First-principles data

| Compound | Space group | Case | experiment | Theory | Remark | Result |
|---|---|---|---|---|---|---|
| Sr3Ga2As4 | #15 | temperature: 300 | - | Boltzmann equation in r2SCAN | - | isotropic average of the lattice thermal conductivity tensor at 300 K (Boltzmann transport, r2SCAN meta-GGA) 1.54 W/m-K; smallest principal value of the lattice thermal conductivity tensor at 300 K from the Boltzmann transport equation with r²SCAN 1.22 W/m-K; anisotropy factor κ_lat(max)/κ_lat(min) at T = 300 K from the BTE with the r2SCAN meta-GGA 1.40; average phonon linewidth-to-frequency ratio at 300 K from the Boltzmann transport equation with r2SCAN 1.90 %; Wigner coherence term as a fraction of the total lattice thermal conductivity at 300 K (r2SCAN, Boltzmann transport) 12.00 % |
| K2NiF4-type Sr2TiO4 | - | temperature: 300 | Sr2TiO4 (I4/mmm): thermal conductivity = 2.9 W/(m K) (film, 200 nm, along c, 295 K, time-domain thermoreflectance) | Boltzmann equation in r2SCAN | - | isotropic average of the lattice thermal conductivity tensor at 300 K (Boltzmann transport, r2SCAN meta-GGA) 6.07 W/m-K; smallest principal value of the lattice thermal conductivity tensor at 300 K from the Boltzmann transport equation with r²SCAN 5.06 W/m-K; anisotropy factor κ_lat(max)/κ_lat(min) at T = 300 K from the BTE with the r2SCAN meta-GGA 1.30; average phonon linewidth-to-frequency ratio at 300 K from the Boltzmann transport equation with r2SCAN 3.61 %; Wigner coherence term as a fraction of the total lattice thermal conductivity at 300 K (r2SCAN, Boltzmann transport) 8.23 % |
| BaPt4As6 | #15 | temperature: 300 | - | Boltzmann equation in r2SCAN | - | isotropic average of the lattice thermal conductivity tensor at 300 K (Boltzmann transport, r2SCAN meta-GGA) 9.05 W/m-K; smallest principal value of the lattice thermal conductivity tensor at 300 K from the Boltzmann transport equation with r²SCAN 8.33 W/m-K; anisotropy factor κ_lat(max)/κ_lat(min) at T = 300 K from the BTE with the r2SCAN meta-GGA 1.17; average phonon linewidth-to-frequency ratio at 300 K from the Boltzmann transport equation with r2SCAN 0.45 %; Wigner coherence term as a fraction of the total lattice thermal conductivity at 300 K (r2SCAN, Boltzmann transport) 1.36 % |
| Y5GaSe5 | #12 | temperature: 300 | - | Boltzmann equation in r2SCAN | without scattering by electrons; metallic, and in good metals electrons carry most of the heat; the lattice part leaves out scattering by electrons, so may be too high | isotropic average of the lattice thermal conductivity tensor at 300 K (Boltzmann transport, r2SCAN meta-GGA) 7.15 W/m-K; smallest principal value of the lattice thermal conductivity tensor at 300 K from the Boltzmann transport equation with r²SCAN 5.78 W/m-K; anisotropy factor κ_lat(max)/κ_lat(min) at T = 300 K from the BTE with the r2SCAN meta-GGA 1.60 |
| orthorhombic Sr2Si | Pnma | temperature: 300 | - | Boltzmann equation in r2SCAN | - | isotropic average of the lattice thermal conductivity tensor at 300 K (Boltzmann transport, r2SCAN meta-GGA) 1.52 W/m-K; smallest principal value of the lattice thermal conductivity tensor at 300 K from the Boltzmann transport equation with r²SCAN 1.39 W/m-K; anisotropy factor κ_lat(max)/κ_lat(min) at T = 300 K from the BTE with the r2SCAN meta-GGA 1.19; average phonon linewidth-to-frequency ratio at 300 K from the Boltzmann transport equation with r2SCAN 2.20 %; Wigner coherence term as a fraction of the total lattice thermal conductivity at 300 K (r2SCAN, Boltzmann transport) 8.79 % |